Computed values

Crystal, Symmetry, Case, Functional, Calculated direct band gap [eV], expt.
tetragonal SiGeO4, "I41md, No. 109", -2% [001] uniaxial strain, PBEsol, 3.244, -
spinel magnesium thioaluminate, -, -, WC, 2.460, "MgAl2S4 (Pnma): band gap 4.33 eV (single crystal, 13 K, optical absorption)"
trigonal NaK3Te2O6, "P-3, No. 147", "biaxial ε∥ = -3.6%, (0001) plane", PBE+D3(BJ), 3.730, -
trigonal TiZrHfPb3O9, "P3m1, No. 156", "biaxial ε∥ = -1%, (0001) plane", PBE0, 4.968, -
reidite (SiZrO4), "I41/a, No. 88", under 3 GPa, PBE0@PBE, 7.355, -
molybdenum diselenide (MoSe2), -, two-dimensional structure, LDA, 1.553, -
anatase titanium dioxide, -, +2% [001] uniaxial strain, HSE06, 4.016, "unstrained TiO2 (anatase, I41/amd): smallest direct gap 3.5 eV"
tetragonal lithium indium oxide (LiInO2), "I41/amd, No. 141", -, HSE06@PBE, 4.056, -
germanium telluride (GeTe), -, "two-dimensional structure, biaxial strain ε∥ = +1%", WC, 0.899, -
monoclinic AlGa3O6, "Cm, No. 8", under 12 GPa, RPBE+D3, 3.202, "Al0.5Ga1.5O3 (alloy, monoclinic beta, C2/m): band gap 5.15 eV (film, XPS energy loss onset)"
cubic Sn3As4, "P-43m, No. 215", -, HSE06, 1.165, -
zinc-blende gallium nitride, -, "under uniaxial strain of +1.5% in the [111] direction, other dimensions fixed", PBE0@PBE, 3.496, "unstrained GaN (zincblende, F-43m): band gap 3.23 eV (298 K)"